{"compound": "Co", "space_group": "Pm-3n", "method": "EAM (force field)", "volume [Å³ per atom]": 11.8, "expt.": "Co (Fm-3m): volume 11.13 Å³/atom (diffraction)"}